DFT results

1. Ni2CN [P4/mmm, no. 123]: LDA electronic density of states near the Fermi level (within about 0.2 eV) 0.768 states/eV per atom, avg. Fermi velocity v_F 3.435 10⁵ m/s
2. WSiC2 [P63mc, no. 186], (11-20)-plane biaxial strain: -3%, cell clamped out of plane: PBE electronic density of states near the Fermi level (within about 0.2 eV) 0.437 states/eV per atom
3. LuRe2SiC [Cmcm, no. 63], cell parameters taken from LaRe2SiC: PBE electronic density of states near the Fermi level (within about 0.2 eV) 0.487 states/eV per atom
4. CuAlO2 [P4/mmm, no. 123]: PBE+D3(BJ) electronic density of states near the Fermi level (within about 0.2 eV) 0.263 states/eV per atom, avg. Fermi velocity v_F 1.796 10⁵ m/s
5. B1 CrN: WC (remark: not the ground state) electronic density of states near the Fermi level (within about 0.2 eV) 1.215 states/eV per atom, avg. Fermi velocity v_F 2.384 10⁵ m/s, spin polarisation in the vicinity of the Fermi level 60.37 %, maximum site-projected spin moment 1.874 Bohr magnetons; vs observed: ordered moment = 2.4 μB (for Cr, in the orthorhombic phase below the Néel point, by neutron diffraction)
6. B2 CoSi: LDA electronic density of states near the Fermi level (within about 0.2 eV) 0.967 states/eV per atom, avg. Fermi velocity v_F 2.529 10⁵ m/s, spin polarisation in the vicinity of the Fermi level -36.27 %, maximum site-projected spin moment 0.272 Bohr magnetons
7. 1T-PtSe2 [P-3m1, no. 164], +1.5% shear, axes [1-100] and [0001]: rev-vdW-DF2 electronic density of states near the Fermi level (within about 0.2 eV) 0.204 states/eV per atom, strain energy E_s 0.404 meV atom⁻¹, shear stress τ 0.395 GPa
8. Ca4As2S [P3m1]: LDA (remark: doubtful) electronic density of states near the Fermi level (within about 0.2 eV) 0.568 states/eV per atom
9. NiCuSn2 [Pnnm, no. 58]: LDA electronic density of states near the Fermi level (within about 0.2 eV) 0.436 states/eV per atom
10. ordered Sn0.1Ge0.9 [Imm2, no. 44]: SCAN electronic density of states near the Fermi level (within about 0.2 eV) 0.019 states/eV per atom
11. Cu3Au-type TaIr3: PBE electronic density of states near the Fermi level (within about 0.2 eV) 0.366 states/eV per atom, avg. Fermi velocity v_F 5.997 10⁵ m/s, polycrystalline shear modulus in the Voigt-Reuss-Hill approximation 209.8 GPa, Young's modulus (Voigt–Reuss–Hill average) 518.5 GPa, elastic stiffness constant C11 538.1 GPa, elastic stiffness constant C12 221.2 GPa
12. GeTiCSn [Pmm2, no. 25], +1% biaxial strain parallel to (001): PBE electronic density of states near the Fermi level (within about 0.2 eV) 0.675 states/eV per atom, strain energy E_s 1.087 meV atom⁻¹, average in-plane normal stress (+ tensile, − compressive) 0.848 GPa
13. Ta3Ti2C5 [C2/m, no. 12]: r2SCAN electronic density of states near the Fermi level (within about 0.2 eV) 0.289 states/eV per atom
14. W [Im-3m]: PBEsol electronic density of states near the Fermi level (within about 0.2 eV) 0.440 states/eV per atom, avg. Fermi velocity v_F 8.272 10⁵ m/s, polycrystalline shear modulus in the Voigt-Reuss-Hill approximation 161.3 GPa, Young's modulus (Voigt–Reuss–Hill average) 415.3 GPa, elastic stiffness constant C11 552.0 GPa, elastic stiffness constant C12 212.8 GPa; vs observed: shear modulus = 153 GPa (bcc), Young's modulus = 400 GPa (wire), C11 = 523 GPa (single crystal, 293 K), C12 = 203 GPa (bcc, single crystal)
15. body-centered cubic Ta: r2SCAN electronic density of states near the Fermi level (within about 0.2 eV) 1.282 states/eV per atom, avg. Fermi velocity v_F 6.118 10⁵ m/s
16. ordered CuSe0.5Te0.5 [P-6m2, no. 187]: r2SCAN electronic density of states near the Fermi level (within about 0.2 eV) 0.551 states/eV per atom, avg. Fermi velocity v_F 6.422 10⁵ m/s